Computed values

## Cd$_2$AgCu$_3$Ge$_2$S$_2$Te$_6$ (space group P1)
MACE-MPA-0 (machine-learned potential) results
volume: 28.1 Å³ per atom

## Al$_2$MgTe$_4$ (space group C2)
PBEsol results
volume: 31.8 Å³ per atom

## CaSrSe$_4$ (space group P4/nbm)
mBEEF results
volume: 26.9 Å³ per atom

## PtGeS (space group Pca2$_1$)
PBEsol results
volume: 16.8 Å³ per atom

## CuPt$_2$Hf (space group Pmmn)
r2SCAN results
volume: 15.5 Å³ per atom

## Sc$_6$Te$_3$S$_2$ (space group C2)
HSE06 results
volume: 23.1 Å³ per atom

## chalcopyrite zinc tin arsenide
PBEsol+D3 results
volume: 24.3 Å³ per atom
observed: volume 25.04 Å³/atom (diffraction)

## GaSc$_3$O (space group Pmmm)
BEEF-vdW results
volume: 17.1 Å³ per atom

## Ca$_6$S$_2$OCl$_6$ (space group P$\bar{3}$1m)
PBEsol+D3 results
volume: 22.9 Å³ per atom

## In$_3$YLa$_2$Se$_4$S$_2$ (space group P$\bar{1}$)
HSE06 results
volume: 29.9 Å³ per atom

## AlZn$_2$CaSi (space group I$\bar{4}$m2)
r2SCAN results
volume: 18.1 Å³ per atom

## W$_3$TeO$_{12}$ (space group R$\bar{3}$)
PBEsol results
remark: doubtful: two programs disagree under PBEsol
volume: 12.8 Å³ per atom